* Fe2SeTe [Pmmn, orthorhombic]: DFT-PBEsol density of states within about 0.2 eV of the Fermi level 0.999 states/eV per atom, largest spin moment on one atom 1.611 μB
* Mo4SSe7 [Cm, monoclinic], neutral Mo vacancy defect (site 3 of 4), 24-atom cell, from the pure elements: PBE+D3(BJ) defect formation energy 5.28 eV
* AuCu3-type LuPd3: r2SCAN+SOC (remark: doubtful) density of states within about 0.4 eV of the Fermi level 0.466 states/eV per atom
* Sr2HfZrO6 [C2/m, monoclinic]: MACE-MPA-0 (machine-learned potential) transverse speed of sound in a polycrystal 3.633 km/s, elastic Debye temperature 497.3 K
* SiGe5N8 [Pm], Al substituting for Ge (site 5 of 5), 1 in 10: DFT-PBE (remark: doubtful) net spin moment of the cell 0.000 μB, largest spin moment on one atom 0.000 μB
* Ba2TiTaO6 [P4/mmm], neutral O vacancy (next to 2 Ta), 30-atom cell: DFT-PBEsol (remark: doubtful: the average over energy may be far from the value at the Fermi level itself, and can even change the other way) density of states within about 0.4 eV of the Fermi level 0.283 states/eV per atom
* MgZn5O6 [P3m1, trigonal], N replacing O (site 5 of 6), 16.7% N: PBE0 calculated widest gap near the Fermi level 0.925 eV, calculated gap between filled and empty levels 0.000 eV
* zinc-blende GaP [F-43m, cubic], neutral Ga vacancy defect, 32-atom cell, Ga-rich: DFT-PBE defect formation energy 4.39 eV
* rutile-type CaBr2(001) surface, 4.4 Å film: SCAN ionization potential 7.71 eV
* HfTi2C3 [P-3m1, trigonal]: PW91 density of states within about 0.4 eV of the Fermi level 0.161 states/eV per atom
* Fe2P-type Pd2Si: DFT-PBEsol volume 13.9 Å³ per atom [expt.: volume 13.94 Å³/atom (diffraction)]
* HfTiSiGeO8 [I-4m2, tetragonal]: SevenNet-l3i5 (machine-learned potential) energy of formation -2.68 eV per atom
* HfGe2SiO8 [P2, monoclinic], neutral Ge vacancy defect (site 2 of 2), 24-atom cell, from the pure elements: r2SCAN+rVV10 (remark: doubtful: it includes the strain energy of another functional's geometry) defect formation energy 10.87 eV
* Ir, (111)-oriented film, about 11 Å thick, with Rh for the outermost Ir: DFT-PBEsol density of states within about 0.2 eV of the Fermi level 1.328 states/eV per atom
* Cu3Se2 [Cm, monoclinic], neutral Cu-on-Se antisite, 30-atom cell, Cu-rich: DFT (r2SCAN) (remark: doubtful: it includes the strain energy of another functional's geometry) defect formation energy 1.55 eV
* Mn3Co3Sn2 [Amm2, orthorhombic], Ti replacing Mn (site 1 of 2), 16.7% Ti: DFT-PBE density of states within about 0.4 eV of the Fermi level 1.046 states/eV per atom, spin polarisation near the Fermi level -34.81 %, net spin moment of the cell 20.53 μB, largest spin moment on one atom 2.682 μB
* BiSbSeTe2 [C2/m, monoclinic]: PBE+D3(BJ) volume 30.8 Å³ per atom
* WTiO4(100) surface [Pmma, orthorhombic], 7.9 Å film: DFT-PBEsol mean distance to the nearest neighbour 1.863 Å, distance between the film's outermost nuclei 6.965 Å, shortest distance between two atoms 1.779 Å
* YScO3(11-20) surface [P3m1, trigonal], 3.5 Å film: DFT-PBE mean distance to the nearest neighbour 2.019 Å, distance between the film's outermost nuclei 2.459 Å, shortest distance between two atoms 1.947 Å
* Be4NiSi [F-43m], Zn substituting for Be, 1 in 16: DFT-PBEsol (remark: doubtful) density of states within about 0.4 eV of the Fermi level 0.262 states/eV per atom
* zinc-blende GaAs(110) surface, 8.1 Å film: DFT-PBEsol electron affinity 3.86 eV [expt.: electron affinity 4.07 eV (single crystal, (110) face, photoelectric threshold minus gap)]
* α-GaN(10-10) surface, 13.8 Å film: DFT (r2SCAN) (remark: doubtful: it includes the strain energy of another functional's geometry) surface energy 1.86 J/m²
* Mg3CdH8 [Cmmm]: DFT-PBEsol density 2.571 g/cm³, mean distance to the nearest neighbour 1.945 Å, lattice constant a 6.385 Å, lattice constant b 6.473 Å, lattice constant c 6.045 Å, mean distance from H to its 3 nearest neighbours 1.964 Å
* Ba-122 (BaFe2As2), (100) slab, 5.9 Å film: DFT-PBE (remark: doubtful) mean distance to the nearest neighbour 2.448 Å, distance between the film's outermost nuclei 4.305 Å, shortest distance between two atoms 2.203 Å
* TaW(010) surface [Cmmm, orthorhombic], 6.9 Å film: DFT-PBE work function 4.80 eV
* cubic BaCl2 [Fm-3m], (111) surface, 16.7 Å film: DFT-PBEsol surface energy 0.20 J/m²
* Cu3Au-type La3In(111) surface, 8.8 Å film: DFT-PBE mean distance to the nearest neighbour 3.443 Å, distance between the film's outermost nuclei 5.837 Å, shortest distance between two atoms 3.402 Å
* MgCuAs [P4/nmm], (001) surface, 6.3 Å film: RPBE (remark: doubtful: it includes the strain energy of another functional's geometry) surface energy 0.47 J/m²
* YB2C2 [C2/m, monoclinic], Cl replacing B, 1 in 12: SCAN (remark: doubtful: it includes the strain energy of another functional's geometry) substitution energy 5.06 eV
* FeB-type HfSi [Pnma], Nb substituting for Hf, 25% Nb: r2SCAN+SOC density of states within about 0.4 eV of the Fermi level 0.339 states/eV per atom
* Te5Se(100) surface [P2, monoclinic], 11.6 Å film: rSCAN (remark: doubtful: it includes the strain energy of another functional's geometry) surface energy 0.42 J/m²
* Ti7PtSi8 [Pm], Al substituting for Si (site 1 of 8), 1 in 16: PET-OMAD-S (machine-learned potential) substitution energy 0.41 eV